Calculated properties

Calculations on titanium(IV) carbide (space group No. 225) (using the ZrC cell parameters) with DFT (LDA) yield a computed band gap of 0.00 eV.
Calculations on Zn₃Mg₃SSe₅ (space group No. 8) with DFT-r2SCAN yield a hole conductivity effective mass (directional harmonic mean) of 0.420 m_0.
With DFT-PBE, we obtain for VAgK₂S₄ (space group No. 70) an electron effective mass m* of 3.73 m_0.
Calculations on ordered Cd₀.₅Hg₀.₅Br₂ (space group No. 115) (-1% (001) biaxial strain) with DFT-r2SCAN yield a computed band gap of 2.18 eV.
With MACE-MPA-0 (machine-learned potential), we obtain for HfZrTa2O8 (space group Pmmm) a bulk modulus K of 220 GPa.
Calculations on Mo₂TiZrSi₈ (space group No. 6) with DFT-r2SCAN yield a theoretical density of 5.181 g/cc, a mean nearest-neighbor separation of 2.495 Å, a cell parameter a of 7.090 Å, a cell parameter along the b axis of 3.536 Å, a unit-cell parameter c of 7.308 Å and a ∠(a, c) of the conventional cell of 103.6 deg.
With DFT-PBE, we obtain for Sn₄Cu₃Au (space group No. 10) ((001) plane strained biaxially by +1.6%, remaining dimensions unchanged) a N(E) within ~0.2 eV of EF of 0.363 states/eV per atom and a mean biaxial stress (tension positive) of 2.410 GPa.
Calculations on Ru3HgC (space group Pm-3m) (-2% uniaxial strain along [110]) with rev-vdW-DF2 yield a N(E) within ~0.2 eV of EF of 1.341 states/eV per atom.
In the lab, LaN (Fm-3m) shows a volume of 18.62 Å³/atom (diffraction). With DFT-PBEsol, we obtain for NaCl-type lanthanum mononitride a mean atomic volume of 18.1 Å^3/atom.
Calculations on Cr₃Ho₃B₇P (space group No. 25) with DFT-PBE yield a mean atomic volume of 11.8 Å^3/atom.
In experiments on Nb2O5 (C2/c), the volume is 11.91 Å³/atom (diffraction). Calculations on diniobium pentoxide (space group No. 55) with MACE-MPA-0 (machine-learned potential) yield a mean atomic volume of 17.7 Å^3/atom.
With DFT-PBEsol, we obtain for MgCNi₃ (space group No. 221) a N(E) within ~0.2 eV of EF of 0.879 states/eV per atom.
Calculations on NiCoLi₂O₄ (space group No. 12) with DFT-PBEsol yield a mean atomic volume of 8.1 Å^3/atom.
With DFT-PBEsol, we obtain for Na3SbS4 (space group I-43m) (+2% uniaxial strain along [111]) a static dielectric constant ε0 of 13.0.
Calculations on Al₂NP (space group No. 156) with PET-OMAD-S (machine-learned potential) yield a formation energy of -0.73 eV/atom.
Calculations on Sn₄PbS₅ (space group No. 139) with MACE-MPA-0 (machine-learned potential) (remark: without LO-TO splitting) yield a top zone-centre optical mode of 242 cm⁻¹.